Simulation summary

crystal  space group  system  theory  result  experiment
rhombohedral Rb2Sn2O3  R-3m  temperature: 300  self-consistent phonons (a learned potential corrected by r2SCAN, on DFT's structure as the potential relaxed it when warm)  lowest static phonon frequency in the supercell at 300 K (SCPH, r2SCAN-corrected potential) 36 cm⁻¹; static frequency of the softest cell-doubling mode at 300 K (SCPH, r2SCAN-corrected potential) 42 cm⁻¹; static ω(Γ) of the lowest optical branch at T = 300 K (SCPH, ML potential corrected to r2SCAN) 64 cm⁻¹; SCPH static frequency of the lowest Γ-point optical mode (if polar) at 300 K with an r2SCAN-corrected MLIP 64 cm⁻¹; vibrational anharmonicity σ at 300 K calculated by SCPH with an r2SCAN-corrected machine-learning force field 0.28; mean atomic volume at 300 K by SCPH with an r²SCAN-corrected machine-learned force field 23.91 Å³/atom  volume 23.07 Å³/atom (diffraction)
tetragonal BeAl2SnAs4  I-4  temperature: 300  self-consistent phonons (a learned potential corrected by r2SCAN, on DFT's structure as the potential relaxed it when warm)  lowest static phonon frequency in the supercell at 300 K (SCPH, r2SCAN-corrected potential) 47 cm⁻¹; static frequency of the softest cell-doubling mode at 300 K (SCPH, r2SCAN-corrected potential) 63 cm⁻¹; static ω(Γ) of the lowest optical branch at T = 300 K (SCPH, ML potential corrected to r2SCAN) 94 cm⁻¹; SCPH static frequency of the lowest Γ-point optical mode (if polar) at 300 K with an r2SCAN-corrected MLIP 94 cm⁻¹; vibrational anharmonicity σ at 300 K calculated by SCPH with an r2SCAN-corrected machine-learning force field 0.19; mean atomic volume at 300 K by SCPH with an r²SCAN-corrected machine-learned force field 22.77 Å³/atom  -
Na2ThTi3O9  P-3c1  temperature: 300  self-consistent phonons (a learned potential corrected by r2SCAN, on DFT's structure as the potential relaxed it when warm)  lowest static phonon frequency in the supercell at 300 K (SCPH, r2SCAN-corrected potential) 45 cm⁻¹; static frequency of the softest cell-doubling mode at 300 K (SCPH, r2SCAN-corrected potential) 45 cm⁻¹; static ω(Γ) of the lowest optical branch at T = 300 K (SCPH, ML potential corrected to r2SCAN) 67 cm⁻¹; anharmonicity measure σ including zero-point motion at 300 K from SCPH with an r2SCAN-corrected potential 0.28; mean atomic volume at 300 K by SCPH with an r²SCAN-corrected machine-learned force field 11.43 Å³/atom; F_vib(300 K, SCPH, r2SCAN-corrected MLIP) 32.5 meV/atom  -
SrAcO2I  Cmcm  temperature: 300  self-consistent phonons (a learned potential corrected by r2SCAN, on DFT's structure as the potential relaxed it when warm)  lowest static phonon frequency in the supercell at 300 K (SCPH, r2SCAN-corrected potential) 12 cm⁻¹; static frequency of the softest cell-doubling mode at 300 K (SCPH, r2SCAN-corrected potential) 18 cm⁻¹; static ω(Γ) of the lowest optical branch at T = 300 K (SCPH, ML potential corrected to r2SCAN) 39 cm⁻¹; SCPH static frequency of the lowest Γ-point optical mode (if polar) at 300 K with an r2SCAN-corrected MLIP 39 cm⁻¹; vibrational anharmonicity σ at 300 K calculated by SCPH with an r2SCAN-corrected machine-learning force field 0.22; mean atomic volume at 300 K by SCPH with an r²SCAN-corrected machine-learned force field 26.41 Å³/atom  -